Simulation summary

At the r²SCAN level, a neutral C monovacancy (site 1 of 2) in Ta$_{5}$C$_{2}$N$_{3}$ [Cm] (30-atom cell) shows a near-Fermi-level density of states (DOS, window half-width ≈ 0.4 eV) of 0.403 states/eV per atom.

According to GAM, the (010) Zn$_{3}$SeTe$_{2}$ surface [Cc] (12.6 Å film) has an electron affinity (EA) of 3.60 eV.

According to HSE06, neutral antisite Co on the Ni sublattice in Co$_{2}$PtNi [P4/mmm] (32-atom cell) has a net magnetic moment of the simulation cell (spin only) of 43.21 μB and a maximum atom-resolved spin moment of 2.218 μB.

According to LAK, a C substitutional on N in LaN$_{2}$ [I4/mmm] (6.25% C) has a near-Fermi-level density of states (DOS, window half-width ≈ 0.4 eV) of 0.547 states/eV per atom.

At the HSE06 level, Mg$_{2}$YAg [Cmcm] shows a near-Fermi-level density of states (DOS, window half-width ≈ 0.4 eV) of 0.515 states/eV per atom.

According to LDA, AlSn$_{4}$ [Ccce] (remark: doubtful: it includes the strain energy of another functional's geometry) has an enthalpy of formation of 0.06 eV atom⁻¹.

At the HSEsol level, neutral antisite Na on the Pd sublattice in a sheet of Na$_{2}$PdCl$_{6}$ (36-atom cell) shows a calculated maximum gap around the Fermi energy of 1.948 eV, a calculated E$_{LUMO}$ − E$_{HOMO}$ of 0.150 eV, a net magnetic moment of the simulation cell (spin only) of 3 μB and a maximum atom-resolved spin moment of 0.453 μB.

According to PBEsol, Cs$_{2}$AuMnBr$_{6}$ [I4/mmm] has a maximum atom-resolved spin moment of 3.742 μB.

Measurements on undoped La3NbO7 (phase not stated) find a band gap of 3.9 eV (powder). According to RS-DDH, Y substituting for La (6-fold site) in La3NbO7 [Pnma] (1 in 12) has a calculated maximum gap around the Fermi energy of 4.872 eV and a calculated E$_{LUMO}$ − E$_{HOMO}$ of 4.872 eV.

At the BEEF-vdW level, La6YS8 [I4/mmm] shows a near-Fermi-level density of states (DOS, window half-width ≈ 0.4 eV) of 0.552 states/eV per atom.

According to BEEF-vdW, neutral antisite Ge on the In sublattice in Sr$_{5}$InGe$_{2}$ [Fmmm] (32-atom cell, from the pure elements) (remark: doubtful: it includes the strain energy of another functional's geometry) has an E$_{form}$ of -0.50 eV.

At the PBEsol level, a Bi substitutional on Nb in NbIr [P4/mmm] (1 in 16) shows a near-Fermi-level density of states (DOS, window half-width ≈ 0.4 eV) of 0.762 states/eV per atom.

According to HSEsol, Mg$_{2}$Ru$_{2}$P [P4/mbm] has a calculated VBM–CBM gap of 0.00 eV.

According to PBEsol, CaMgPt$_{2}$Al$_{2}$ [P$\bar{3}$m1] has a minimum optical phonon frequency ω$_{min}$ at the Γ point (imaginary modes negative) of 71.15 cm^-1.

As measured, NiSi (Pnma) has a band gap of 0 eV (a metal, no gap). According to r2SCAN+rVV10, NiSi [Pmmn] has a calculated VBM–CBM gap of 0.00 eV.

According to LDA, a two-dimensional (2D) nanosheet of ordered MoS$_{0.5}$Te$_{1.5}$ (remark: doubtful) has an IP of 5.47 eV.